{"formula": "Y8C2BiSb3", "sg": "Amm2", "xc": "DFT (PBEsol)", "formation energy [eV per atom]": -0.8}
{"formula": "PtSnHfTe6", "sg": "P3m1", "xc": "DFT (LDA)", "remark": "doubtful: it includes the strain energy of another functional's geometry", "formation energy [eV per atom]": -0.4}
{"formula": "CdSbS2Cl", "sg": "C2/m", "xc": "hybrid DFT (HSE06)", "formation energy [eV per atom]": -0.7}
{"formula": "Rh3B2", "sg": "Imma", "xc": "MACE-MPA-0 (machine-learned potential)", "formation energy [eV per atom]": -0.3}
{"formula": "HfCs2F6", "sg": "Fm-3m", "xc": "mBEEF", "remark": "doubtful: it includes the strain energy of another functional's geometry", "formation energy [eV per atom]": -3.7}
{"formula": "RuNi2Al3", "sg": "P4/mmm", "xc": "SevenNet-l3i5 (machine-learned potential)", "formation energy [eV per atom]": -0.7}
{"formula": "LiO2I", "sg": "Cmcm", "xc": "MACE-MPA-0+D3(BJ) (machine-learned potential)", "formation energy [eV per atom]": -1.1}
{"formula": "Y3AsO6", "sg": "R-3", "xc": "DFT (PBEsol)", "formation energy [eV per atom]": -3.0}
{"formula": "Y6Mg2N", "sg": "Fm-3m", "xc": "hybrid DFT (HSE06)", "formation energy [eV per atom]": -0.4}
{"formula": "Ti3Ir", "sg": "Immm", "xc": "DFT (LDA)", "remark": "doubtful: it includes the strain energy of another functional's geometry", "formation energy [eV per atom]": -0.6}
{"formula": "LuGaO3", "sg": "Pm-3m", "xc": "DFT (r2SCAN)", "formation energy [eV per atom]": -2.6}
{"formula": "IrNa2Br6", "sg": "Fm-3m", "xc": "PET-OMat-S (machine-learned potential)", "formation energy [eV per atom]": -0.9}
{"formula": "USb2", "sg": "P4/nmm", "xc": "AM05", "remark": "doubtful: it includes the strain energy of another functional's geometry", "formation energy [eV per atom]": -0.2, "expt.": "formation enthalpy -175.7 kJ/mol (298.15 K, National Bureau of Standards evaluation of thermochemical data)"}
{"formula": "Fe10InSn", "sg": "C2/m", "xc": "DFT (r2SCAN)", "formation energy [eV per atom]": 0.1}
{"formula": "SnTiHfS6", "sg": "R-3", "case": "ordered, space group R-3, 0% unlike pairs", "xc": "rev-vdW-DF2", "formation energy [eV per atom]": -1.2}
{"formula": "Ag2Ba", "sg": "Cmmm", "xc": "DFT (r2SCAN)", "formation energy [eV per atom]": -0.3}